Simulation summary

| crystal | symmetry | system | method | remark | calculated minimum direct energy gap [eV] | experimental value |
|---|---|---|---|---|---|---|
| Al2O3 | - | (0001) film, about 9 Å thick | optB88-vdW | - | 5.093 | - |
| t-SnBaF4 | - | 2D form, 2L | hybrid DFT (HSE06) | - | 4.385 | - |
| monoclinic HfSnS4 (hafnium tin sulfide) | C2/m | 2D form, 1L | hybrid DFT (HSE06) | - | 1.886 | - |
| PbSiAsSb | R3m | - | HSE06@PBE | - | 1.383 | - |
| monoclinic Ge2Si3 | C2/m | (100)-oriented surface, H-capped slab of thickness 9.8 Å | DFT (PBEsol) | - | 0.920 | - |
| monoclinic Ga4TeSeS2 | Cm | 2D form, 2L | MS2 | - | 1.356 | - |
| tetragonal CdSrSbF | P4/nmm | (100)-oriented surface, 8.9 Å slab | DFT (PBEsol) | - | 0.580 | - |
| Janus SnSSe | P3m1 | sheet, 1 layer | PBEsol+D3(BJ)+SOC | - | 1.313 | - |
| rhombohedral GeSb2Se4 | R3m | - | DFT-LDA | doubtful | 0.390 | - |
| AlN (aluminum nitride) | - | thin film exposing the (110) face, ~11 Å thick, outermost Al replaced by Ga | hybrid DFT (HSE06) | - | 3.858 | - |
| argutite (GeO2) | - | (110)-oriented surface, 15.7 Å slab | HSE06@PBE | - | 3.184 | bulk GeO2 (rutile, P42/mnm): optical gap = 5.35 eV (direct-allowed transition) |
| wurtzite CdS | - | (11-20)-oriented surface, 8.3 Å slab | DFT (PBE) | - | 1.959 | bulk CdS (greenockite, P63mc): band gap = 2.4 eV |
| Si | - | (001)-oriented surface, H-capped slab of thickness 12.3 Å | DFT-LDA | - | 0.957 | bulk Si (Fd-3m): smallest direct gap = 3.48 eV |
| NiPtO4 | P2/m | - | DFT (PBE) | - | 0.470 | - |
| rhombohedral MgCdTe2 (magnesium cadmium telluride) | R3m | (11-20)-oriented surface, 9.3 Å slab | hybrid DFT (HSE06) | - | 2.631 | - |
| monoclinic Pt2TiS2Se4 | Cm | - | PBE+D3(BJ) | - | 0.341 | - |
| fergusonite YNbO4 | C2/c | (110) surface, 9.5 Å film | HSE06@PBE | - | 5.423 | bulk YNbO4 (C2/c): band gap = 4.1 eV (powder, absorption edge and luminescence excitation) |
| trigonal InGaAlN3 (indium gallium aluminum nitride) | P3m1 | (11-20)-oriented surface, 6.5 Å slab | vdW-DF2 | - | 1.221 | - |
| AlSb (aluminum antimonide) | - | (110)-oriented surface, 8.7 Å slab | DFT (PBE) | - | 1.282 | bulk AlSb (zincblende, F-43m): smallest direct gap = 2.3 eV (0 K, at zone centre) |
| PbSiC2 | P3m1 | - | hybrid DFT (HSE06) | - | 1.454 | - |
| GeSiO4 | Pmn21 | (100) surface, 5.6 Å film | HSE06@PBE | - | 4.676 | - |
| monoclinic InSe | C2/m | - | HSE06@PBE | - | 1.660 | InSe (rhombohedral, R3m): smallest direct gap = 1.35 eV |
| orthorhombic Pb3Se2Te | Immm | - | HSE03 | - | 0.747 | - |
| ZnSnO3 | C2/m | (001) surface, 18.0 Å film | HSE06@PBE | - | 2.706 | bulk ZnSnO3 (R-3): optical gap = 3.7 eV (at an unstated temperature, by optical absorption) |
| monoclinic Ga4PAs3 | Cm | (010)-oriented surface, 10.1 Å slab | DFT (PBE) | - | 0.964 | Ga4PAs3 (alloy, F-43m): band gap = 1.72 eV (film, photoluminescence) |
| trigonal CdMgSSe | P3m1 | - | DFT (r2SCAN) | - | 2.286 | - |
| tetragonal TiZrPbSrO6 | I-4 | - | hybrid DFT (HSE06) | - | 3.931 | - |
| orthorhombic Ga2In3As4Sb | Imm2 | (100)-oriented surface, 6.4 Å slab | DFT (PBE) | - | 0.639 | - |
| NaLaO2 | I41/amd | (110) surface, 10.2 Å film | HSEsol | - | 3.116 | - |
| rhombohedral Sn3S2Se4 | R3 | - | DFT-LDA | - | 0.725 | - |
| tetragonal YTeF | P4/nmm | (100)-oriented surface, 8.1 Å slab | PBE0@PBE | - | 2.850 | - |
| rhombohedral Hg5S3Te2 | R3m | (11-20)-oriented surface, 6.6 Å slab | DFT (r2SCAN) | - | 1.290 | - |